rhombohedral Ni₉Mo₂Ti [R3m] (ε_[0001] = +1%, uniaxial) was studied in PBEsol, where its DOS within ~0.4 eV of E_F equals 0.848 states/eV per atom, its total energy per atom referenced to zero strain equals 1.120 meV atom⁻¹ and its uniaxial stress (+ tensile, − compressive) equals 3.204 GPa. Experimentally, unstrained InSe (P63/mmc) has a band gap of 1.34 eV (12 K, photoluminescence). Within PBEsol, beta-indium monoselenide (+1.6% biaxial strain parallel to (0001), zero out-of-plane strain) (remark: doubtful: the gap is so narrow that the bands may be crossed or inverted) is found to have a calculated smallest valence-to-conduction band gap at the same k-point of 0.045 eV. monoclinic PtGeNi₂Si₄ [Pm] (same cell size and shape as PtPdNi₂Si₄) was studied in PBE, where its ⟨d_NN⟩ equals 2.343 Å and its average Ge-site bond length (10 nearest neighbors) equals 2.691 Å. BiSbS3 [R3m] was studied in r2SCAN+D3(BJ) (remark: without LO-TO splitting), where its highest-frequency Γ mode without LO–TO splitting equals 282 1/cm. Li3Fe2CoO6 [C2/m] was studied in PBE+U, where its calculated E_CBM − E_VBM over the mesh k-points only (may exceed the true E_g, taken as 0 if below 0.1 eV) equals 2.20 eV. Measurements on unstrained MgTe (phase not stated) find a band gap of 3.6 eV. Within HSE06@PBE, rock-salt magnesium telluride (under biaxial strain of +1% in the (001) plane) is found to have a calculated energy gap of 1.00 eV. Within r²SCAN, monoclinic AlGa₂As₃ [Cc] (remark: doubtful: it includes the strain energy of another functional's geometry) is found to have a relative energy E_rel (reference: Imm2 ordering) of -0.013 meV atom⁻¹. LiLaVAs2 [Pmmm] was studied in LDA, where its calculated energy gap equals 0.00 eV.